[PBEsol] double perovskite Ba2O6RuYb: mass density = 7.641 g/cm^3, mean nearest-neighbor separation = 2.168 Å, unit-cell parameter a = 8.245 Å, mean distance d_avg of the 6 nearest atoms from the Yb site = 2.169 Å [expt.: a = 8.275 Å (100 K, neutron powder diffraction)]
[PBEsol] C3Ge3Pb2 (P3m1): mass density = 8.198 g/cm^3, mean nearest-neighbor separation = 2.085 Å, unit-cell parameter a = 3.031 Å, unit-cell edge length c = 17.02 Å, average distance from the Pb site to its first coordination shell = 2.859 Å
[rev-vdW-DF2] GeSb2Se4 (R3m): mass density = 5.765 g/cm^3, mean nearest-neighbor separation = 2.793 Å, unit-cell parameter a = 4.021 Å, unit-cell edge length c = 39.00 Å, minimum pair distance r_min around Ge sites = 2.658 Å
[PBE] c-boron nitride, (001) in-plane biaxial strain of -1.6%: mass density = 3.552 g/cm^3, mean nearest-neighbor separation = 1.556 Å, smallest first-neighbour distance of nitrogen = 1.556 Å, longest center-to-vertex distance in the N coordination polyhedron = 1.556 Å, (001) out-of-plane strain = 0.683 % [expt.: unstrained BN (cubic, F-43m): density = 3.48 g/cm³ (theoretical full density)]